## Cu2 Sb2 Tl1 (space group I4/mmm, #139)
r²SCAN+rVV10 results
E_form: 0.1 eV atom⁻¹

## Cr1 Mo1 O6 Sr2 (space group I4/mmm, #139)
r2SCAN results
magnetization M: 0.2 Bohr magnetons per atom

## Be4 Mo1 N4 (space group P6₃/mmc, #194)
r2SCAN results
E_form: -0.9 eV atom⁻¹

## Mn2PN3 (space group Cmc21)
r²SCAN+rVV10 results
mass per unit volume: 4.65 g/cm3
decomposition energy (negative if stable): -139 meV atom⁻¹
cohesive energy per atom: 4.87 eV atom⁻¹

## Na1 O3 Rh1 (space group Pnma, #62)
r2SCAN results
average volume per atom: 11 Å3/atom

## NaCoF3 (space group R-3c)
r²SCAN+U results
frozen-geometry energy gain of ferromagnetic over antiparallel order: -32.1 meV per magnetic atom
change in E_AFM − EFM per 1% volume expansion: 0.62 meV per magnetic atom
(V_↑↑ − V_↑↓)/V_↑↓: 0.21 %
ratio of local moment magnitudes in the ferromagnetic state to those in the antiferromagnetic state: 1.01

## Ca2LaH7 (space group P3m1)
r²SCANh results
calculated minimum direct energy gap: 2.51 eV
mass per unit volume: 3.00 g/cm3
decomposition energy (negative if stable): 27 meV atom⁻¹

## cobalt monoboride (space group Pm-3m, #221)
PBE results
E_form: -0.1 eV atom⁻¹

## Cu1 Li1 Mn2 P2 (space group P4₂22, #93)
r2SCAN results
E_form: -0.6 eV atom⁻¹

## Ca2 Mn1 N3 (space group C2/c, #15)
PBE results
magnetization M: 0.0 Bohr magnetons per atom

## ZrIrSi (space group Pnma)
r2SCAN results
average volume per atom: 16 Å3/atom

## U4ZrTi (space group Pmmm)
r2SCAN results
average volume per atom: 19 Å3/atom

## Li11BiO8 (space group C2/c)
r2SCAN results
average volume per atom: 9 Å3/atom

## Cl9 K3 Ru2 (space group R3, #146)
r²SCAN+U results
mass per unit volume: 2.99 g/cm3
decomposition energy (negative if stable): 12 meV atom⁻¹

## Cs2 I6 Li1 Lu1 (space group Fm-3m, #225)
r2SCAN results
E_form: -1.6 eV atom⁻¹

## Br2 Ge1 La1 Y1 (space group R3m, #160)
GW (G0W0 from r²SCAN) results
calculated Eg: 0.8 eV

## Mg3TeSeS (space group Cc)
r²SCAN+rVV10 results
E_form: -1.4 eV atom⁻¹

## Ag1 As3 Li4 Mn2 (space group Pmm2, #25)
r2SCAN results
magnetization M: 0.0 Bohr magnetons per atom

## Bi2 Ni5 O12 (space group C2/m, #12)
r²SCAN+rVV10 results
maximum local moment m_max: 1.53 μB
saturation magnetization: 0.00 T
ferromagnetic stabilization energy relative to the lowest competing magnetic order: -7 meV per magnetic atom

## o-lithium borohydride
r2SCAN results
average volume per atom: 9 Å3/atom

## Mo1 N1 Re1 (space group P6₃mc, #186)
r2SCAN results
E_form: -0.3 eV atom⁻¹

## half-Heusler ScAuSn
r2SCAN results
average volume per atom: 22 Å3/atom
observed: volume = 22.04 Å³/atom (diffraction)

## Fe1 Lu2 Na2 O5 (space group C2/m, #12)
r²SCAN+U results
average volume per atom: 13 Å3/atom

## Ag3 Ba1 P3 Sr2 (space group P6₃/mcm, #193)
r2SCAN results
E_form: -0.9 eV atom⁻¹